cubic Cs (space group Im-3m, No. 229), -2.4% axial strain in the [001] direction by vdW-DF2 => average volume per atom 85.5 Å³/atom [experiment: unstrained Cs (Im-3m): volume = 111.66 Å³/atom (78 K, diffraction)]
tetragonal SrAl4 (space group I4/mmm, No. 139), +1.5% biaxial strain parallel to (110) by PET-MAD-S 1.6 (machine-learned potential) => average volume per atom 22.6 Å³/atom